compound & space group & system & functional & remark & result & observed \\
\hline
Ba$_3$SrO$_4$ & Pm$\bar{3}$m & uniaxial [001] strain of +4.5% & MACE-MPA-0 (machine-learned potential) & - & volume 21 Å³ per atom & - \\
KNCO & R3m & - & GLLB-SC & doubtful & hole mass (harmonic mean over directions) 3.356 m_e & - \\
Rb2PbSnF6 & P4/mmm & - & mBJ & - & mean electron mass 0.55 electron masses & - \\
hexagonal zinc telluride & P6$_3$mc & +3% biaxial strain in (0001), no Poisson relaxation & PBE+D3(BJ) & - & calculated smallest direct gap 1.074 eV & ZnTe (P63mc): band gap 2.3 eV (nanostructure, micro-photoluminescence of single nanowires at room temperature) \\
K2NaMnF6 & I4/mmm & - & PBE & - & net moment 0.4 μB per atom & - \\
RbLiTa$_2$O$_6$ & Fm$\bar{3}$m & - & AM05 & doubtful & hole mass (harmonic mean over directions) 1.486 m_e & - \\
BiSbSe$_3$ & Cc & - & PBE & - & lattice constant a 10.88 Å; lattice constant b 7.963 Å; lattice constant c 7.314 Å; density 6.184 g/cm³; mean distance to the nearest neighbour 2.718 Å; β of the conventional cell 105.7 ° & - \\
CaBe2Ge2-type SrPt$_2$As$_2$ & - & under biaxial strain of +3% in the (001) plane & MACE-MPA-0 (machine-learned potential) & - & energy relative to the unstrained cell 10.21 meV/atom; mean in-plane stress, positive in tension 2.612 GPa & - \\